1. rock-salt NaCl (Fm-3m), +0.8% uniaxial strain along [110]: DFT-LDA calculated minimum direct band gap 4.745 eV; vs measured: unstrained NaCl (Fm-3m): band gap = 8.5 eV
2. zinc-blende CdS (F-43m, No. 216), biaxial ε∥ = -2.4%, (001) plane: GGA-PBE calculated minimum direct band gap 1.001 eV; vs measured: unstrained CdS (zincblende, F-43m): band gap = 2.37 eV
3. zinc-blende ZnS: GGA-PBEsol calculated minimum direct band gap 2.096 eV; vs measured: band gap = 3.8 eV (zincblende, direct)
4. rock-salt BaSe (Fm-3m), -1% uniaxial strain along [111]: GW (G0W0@PBE) calculated minimum direct band gap 3.255 eV; vs measured: unstrained BaSe (NaCl structure, Fm-3m): smallest direct gap = 3.66 eV (2 K, at X)
5. NaNCO (R3m, No. 160), under 5 GPa: GGA-PBEsol calculated minimum direct band gap 4.706 eV
6. PbFI (P4/nmm): GGA-PBEsol calculated minimum direct band gap 1.821 eV
7. 3C-SiC: HSE06@PBE calculated minimum direct band gap 5.767 eV; vs measured: smallest direct gap = 5.8 eV (3C, X5v-X1c critical point transition, assigned with band calculation, reflectivity)
8. w-BN (P6_3mc, No. 186): non-SCC DFTB (tight binding) calculated minimum direct band gap 8.846 eV; vs measured: BN (hexagonal (layered), P63/mmc): smallest direct gap = 6.42 eV (film, 300 K, photocurrent excitation spectroscopy)
9. 4H-C: HSE calculated minimum direct band gap 6.832 eV; vs measured: C (diamond, Fd-3m): smallest direct gap = 7.3 eV (Γ25'v to Γ15c)
10. LaBi2O4Cl (P4/mmm, No. 123): GW (G0W0@PBE) calculated minimum direct band gap 2.219 eV; vs measured: LaBi2O4Cl (P21/c): band gap = 2.79 eV (powder, optical absorption edge)
11. zinc-blende BP (F-43m), -1.2% uniaxial strain along [111]: PBE0 calculated minimum direct band gap 4.951 eV; vs measured: BP (F-43m): smallest direct gap = 4.25 eV (film, photo- and electroreflectance)
12. wurtzite AlN (P63mc), -1% biaxial strain in the (0001) plane: HSE calculated minimum direct band gap 5.704 eV; vs measured: unstrained AlN (P63mc): band gap = 6.0 eV (direct)